| Formula | Symmetry | System | Method | Remark | Result | lab value |
|---|---|---|---|---|---|---|
| HfSnO₃ | R3̄ | - | r2SCAN's bands fitted to HSE06's (with spin-orbit coupling) | - | band gap of the bands used, in HSE06 with spin-orbit coupling 2.90 eV | - |
| CdGaON | Pmc2₁ | - | DFT-HSE06 | - | calculated band gap 0.33 eV | - |
| ZnPtO₃ | R3̄ | - | DFT-r2SCAN | - | net magnetic moment 0.00 μB/atom | - |
| HfSnO₄ | Cmmm | - | r2SCAN+rVV10 | - | density 8.15 g/cm³; energy above competing phases 33 meV/atom; cohesive energy 6.47 eV/atom | - |
| Nb₂CuAl₃ | R3̄m | - | r2SCAN+rVV10 | - | net magnetic moment 0.00 μB/atom | - |
| Hg2Sn2Sb3As | C2 | - | r2SCAN+rVV10 | without scattering by electrons; metallic, and in good metals electrons carry most of the heat; the lattice part leaves out scattering by electrons, so may be too high | lattice thermal conductivity along a at 300 K by the Boltzmann equation in r2SCAN 0.80 W/(m K); lattice thermal conductivity along b at 300 K by the Boltzmann equation in r2SCAN 0.79 W/(m K); lattice thermal conductivity along c at 300 K by the Boltzmann equation in r2SCAN 0.83 W/(m K); mean lattice thermal conductivity with one isotope of each element at 300 K by the Boltzmann equation in r2SCAN 0.79 W/(m K); lattice thermal conductivity in its best direction at 300 K by the Boltzmann equation in r2SCAN 0.85 W/(m K) | - |
| CaIn2Bi | P4/nmm | - | Meep, on r2SCAN+rVV10 | - | wire-grid extinction ratio at 193 nm 6.4 dB; wire-grid transmittance at 193 nm 25 % | - |
| triclinic strontium pyrovanadate | - | - | DFT-HSE06 | - | electronic permittivity 3.22; lowest optical vibration at Γ 42 cm⁻¹; highest vibration at Γ, with the longitudinal shift 1003 cm⁻¹ | - |
| Bi2S6O21 | P-1 | - | r2SCANh | - | static dielectric constant 13.2 | - |
| HfTiO₄ (hafnium titanate) | P2/c | nonmagnetic calculation | DFT-r2SCAN | - | formation energy -3.54 eV/atom | HfTiO4 (orthorhombic alpha-PbO2 type, disordered, Pbcn): formation enthalpy -3.513 eV/atom (powder, 298 K, oxide-melt solution calorimetry with tabulated oxide enthalpies) |
| α-iron(II) sulfate | - | - | r2SCAN+U | without scattering by spins | lattice thermal conductivity along a at 300 K by the Boltzmann equation in r2SCAN+U 6.83 W/(m K); lattice thermal conductivity along b at 300 K by the Boltzmann equation in r2SCAN+U 4.98 W/(m K); lattice thermal conductivity along c at 300 K by the Boltzmann equation in r2SCAN+U 4.97 W/(m K); lattice thermal conductivity in its best direction at 300 K by the Boltzmann equation in r2SCAN+U 6.83 W/(m K); mean lattice thermal conductivity with one isotope of each element at 300 K by the Boltzmann equation in r2SCAN+U 5.62 W/(m K) | - |
| Mn(IO3)2 | P21 | - | r2SCAN+U | - | density 4.80 g/cm³; energy above competing phases -7 meV/atom | Mn(IO3)2 (hexagonal): density 4.9 g/cm³ (298 K) |